RbO4Cl (F-43m): calculated and measured properties

Lattice constant a
- calculated, PBE: 7.803 Å
- measured: 7.7 Å (cubic KClO4 type, form stable above 279 C)

Volume
- calculated, LDA: 16.48 Å³/atom
- calculated, rev-vdW-DF2: 18.55 Å³/atom
- calculated, PBE: 19.8 Å³/atom
- calculated, PBE+D3(BJ): 18.84 Å³/atom
- calculated, r²SCAN: 18.36 Å³/atom
- calculated, PBEsol+D3(BJ): 17.12 Å³/atom
- calculated, HSE06: 19.44 Å³/atom
- calculated, PET-OMat-S+D3(BJ) (machine-learned potential): 18.79 Å³/atom
- calculated, PET-OMat-S (machine-learned potential): 19.92 Å³/atom
- calculated, PET-OMAD-S (machine-learned potential): 18.62 Å³/atom
- measured: 18.65 Å³/atom (diffraction)